Simulation summary

Task: estimate the r2SCAN meta-GGA result for the (1-10) facet of RuSi4P4 (P1) (remark: may be polar).
Answer: surface energy per unit area 1.47 J m-2

Task: estimate the r2SCAN meta-GGA result for the (001) surface of La5RuTe4 (I4/m).
Answer: workfunction 3.15 eV

Task: estimate the r²SCAN+rVV10 result for ordered SnTe0.75Se0.25 (P2/c).
Answer: atomic volume 30.4 Å3/atom

Q: What does r2SCAN meta-GGA give for the (01-12) facet of Rb3SnBr6 (R-3)?
A: The surface energy per unit area is 0.10 J m-2.

Q: What does the study of doping limits (r²SCAN, against HSE06's band edges) give for NdAsO4 (P21/c)?
A: The n-type doping limit (E_CBM − E_F) is 1.25 eV, the E_pin(p-type) − E_VBM is 1.68 eV and the lower of the n-type and p-type doping limits is 1.25 eV.

Q: What does r2SCAN meta-GGA give for V3Si (P42/n)?
A: The incompressibility is 194 GPa.
As measured, V3Si (Pm-3n) has a bulk modulus of 176 GPa (300 K).

Task: estimate the a search for surface states (r²SCAN) result for ordered CdSe0.2S0.8 (R3m).
Answer: calculated extent of unoccupied surface states into the band gap 0.00 eV, calculated extension of filled surface states into the gap from the valence band edge 0.00 eV and calculated portion of the bandgap spanned by surface states 0.00 eV

Task: estimate the HSE06 hybrid DFT result for cubic SrTiO3 (Pm-3m).
Answer: enthalpy of formation -3.27 eV per atom
Experimentally, it has a formation enthalpy of -1684 kJ/mol (cubic).

Task: estimate the r²SCAN+rVV10, against HSE06's band edges result for the Pd_{i} defect in TeSe (P1).
Answer: defect donor level below the conduction band edge 0.76 eV and deepest defect level measured from the nearest band edge 0.26 eV

Q: What does r²SCAN+rVV10 give for the (11-1) surface of Sc5Te8 (C2/m)?
A: The workfunction is 5.47 eV.

Q: What does r²SCAN+rVV10 give for Ca2Pt2Zn (Immm)?
A: The incompressibility is 91 GPa.

Q: What does r2SCAN meta-GGA give for Ti2CN (R-3m)?
A: The enthalpy of formation is -1.49 eV per atom.

Q: What does r²SCAN+U give for ordered In1.75Ga0.25V2O7 (C2) (remark: the magnetic order is undecided)?
A: The site magnetic moment (max.) is 1.18 Bohr magnetons, the spontaneous magnetization is 0.16 T and the magnetic energy difference ΔE = E_other − E_FM (lowest-energy other order) is 0.0 meV per magnetic atom.

Task: estimate the RPBE result for the (111) facet of TaMoB2 (Amm2).
Answer: RPBE molecular adsorption energy of H2O -0.68 eV

Q: What does r2SCAN meta-GGA give for the (110) facet of ordered Ba0.5Sr0.5ZrO3 (I4mm)?
A: The energy of adsorption E_ad of H bound to an anion is 1.21 eV.

Task: estimate the r²SCAN+U result for Ni3V2O8 (Cmce).
Answer: modulus of elasticity in shear 71 GPa and Young modulus 182 GPa

Task: estimate the r²SCAN+rVV10 result for the (11-2) facet of HfTeO5 (C2/c).
Answer: surface energy per unit area 1.14 J m-2

Task: estimate the r2SCAN meta-GGA result for Cu2BeGeSe4 (I-42m).
Answer: incompressibility 72 GPa

Q: What does r²SCAN+rVV10 give for KY2CuS4 (Cmcm)?
A: The minimum energy separation to the next conduction band for states near the CBM is 0.00 eV, the smallest principal value of the conduction-band effective mass tensor is 0.33 m_e, the largest principal value of the conduction-band effective mass tensor is 2.81 m_e, the energy of the lowest opposite-spin conduction state above the conduction band minimum is 0.00 eV, the energy separation to the next conduction band at the CBM is 0.16 eV and the smallest energy separation to the next band among states near the valence band maximum is 0.10 eV.

Task: estimate the HSE06 hybrid DFT result for CuFe8Ga7Te8O48 (P312).
Answer: enthalpy of formation -1.34 eV per atom

Task: estimate the HSE06 hybrid DFT result for cristobalite-type BAsO4 (I-4).
Answer: calculated smallest direct band-gap energy E_g,dir 7.24 eV

Q: What does GW (G0W0 from r²SCAN) give for CdInPS (R3m) (start: r²SCAN)?
A: The calculated energy gap is 1.64 eV.

Q: What does r²SCAN (on a learned potential's structures, which DFT didn't relax again where its forces were small, with any size correction from that potential's own relaxations) give for Ag4Bi2O5 (Pnna)?
A: The E_m(V_O) along the lowest-barrier path is 0.47 eV.

Task: estimate the r2SCAN meta-GGA result for Sr8ZnMn3Ge8O4S24 (I-4).
Answer: modulus of elasticity in shear 21 GPa and Young modulus 56 GPa

Q: What does QSGW with the vertex give for ordered Ba0.25Sr0.75O (Pm-3m)?
A: The QP energy gap at the vertex-corrected QSGW level is 5.71 eV and the lowest direct QP bandgap (QSGW incl. vertex correction) is 5.71 eV.

Task: estimate the r2SCAN meta-GGA result for MnCo5Al2 (I4/mmm).
Answer: density ρ 7.27 g/cm³, E_compound − E_competing phases 39 meV per atom, atomisation energy per atom 4.55 eV per atom and N(E_F) 0.24 per eV per atom

Q: What does r²SCAN+rVV10 give for Te3Se (C2/m)?
A: The enthalpy of formation is 0.08 eV per atom.

Q: What does DFT (PBEsol) give for Sc5Hf3N8 (R-3m)?
A: The magnetic moment is 0.00 μB/atom.

Task: estimate the r2SCAN meta-GGA result for Zr3C2N (P-3m1).
Answer: enthalpy of formation -1.36 eV per atom

Q: What does a Pourbaix diagram (r²SCAN, with tabulated energies of ions and oxides) give for Tb2Ir2Hg (C2/c) (pH: 1)?
A: The Pourbaix decomposition energy at pH 1 and 0.5 V is 2.67 eV per atom, the fraction of non-O, non-H atoms dissolved or released as gas at pH 1 and 0.5 V is 40 % and the volume of O-bearing solid corrosion products normalized to the volume of material consumed (pH 1, 0.5 V) is 0.0.

Task: estimate the r2SCAN meta-GGA result for LaIr3B2 (P6/mmm).
Answer: magnetic moment 0.00 μB/atom

Task: estimate the r²SCAN+rVV10 result for the (10-1) surface of In3AsSe3 (Cm).
Answer: surface energy per unit area 0.60 J m-2